DFT results

PBEsol predicts that MgLaAgGa2 (I-4m2) (in the unit cell of MgLaAgSi2) has a theoretical band gap of 0.00 eV.

Experiment gives unstrained ScCuO2 (phase not stated) an optical gap of 3.3 eV. HSE06 gives hexagonal delafossite ScCuO2 (strained +3% in shear between [11-20] and [1-100]) a theoretical band gap of 3.65 eV.

r2SCAN predicts that VCo3 (P63/mmc) (-1% (10-10) biaxial strain) has a theoretical band gap of 0.00 eV.

r2SCAN predicts that Mn2Co2PdPt5Ni6 (Fmm2) has a theoretical band gap of 0.00 eV.

DD-RSH-CAM gives LuBiC3N6 (R3) a theoretical band gap of 4.62 eV.

PBEsol gives Sr3MoO6 (P21/c) (-2% biaxial strain in the (100) plane) a theoretical band gap of 2.36 eV.

PBEsol gives ScCo2Ga4 (R-3m) a theoretical band gap of 0.00 eV.

r2SCAN predicts that V4N (Pm-3m) (-1% (110) biaxial strain) has a theoretical band gap of 0.00 eV.

HSE06 gives Cs2Na2HgSb2 (R-3m) a theoretical band gap of 1.31 eV.

HSE06+D3 gives tetragonal CHN (I4mm) (at 1 GPa) a theoretical band gap of 8.14 eV.

r2SCAN gives Re3Al5 (Cmmm) (in the unit cell of Mn3Al5) a theoretical band gap of 0.00 eV.

HISS gives BNH2 (P43212) a theoretical band gap of 6.89 eV.

In experiments on unstrained CeIr3 (R-3m), the band gap is 0 eV (a metal, no gap). PBEsol predicts that CeIr3 (R-3m) (uniaxial strain ε = +1.6% along [11-20]) has a theoretical band gap of 0.00 eV.

GW (G₀W₀@PBE) predicts that PCl2 (P-1) has a theoretical band gap of 4.51 eV.

HSE06 gives HfPt6Ge6 (P6/mmm) a theoretical band gap of 0.00 eV.

r2SCAN predicts that C18H10S4 (P-1) has a theoretical band gap of 1.11 eV.

HSE06 predicts that Ga2Al8P4Sb5As (C2) (+2% biaxial strain in the (001) plane) has a theoretical band gap of 1.28 eV.

HSE06 predicts that Ag3GeS4 (Pmn21) has a theoretical band gap of 0.00 eV.

r2SCAN gives AmCl2 (P21/c) a theoretical band gap of 1.17 eV.

rVV10 gives C2H8ZnN2O4Te2 (P21/c) (at 8 GPa) (remark: doubtful: the cell isn't fully relaxed) a theoretical band gap of 2.00 eV.

PBEsol+SOC gives MnFe2PtNi4 (P4/mmm) a theoretical band gap of 0.00 eV.

r²SCANh predicts that ZnMn2TiO6 (R3) has a theoretical band gap of 1.96 eV.

HSE06 predicts that TlNbF8 (Amm2) (on the lattice of ScNbF8) has a theoretical band gap of 4.20 eV.

DD-r²SCANH gives Na2LiAsSe4 (I-4) a theoretical band gap of 2.43 eV.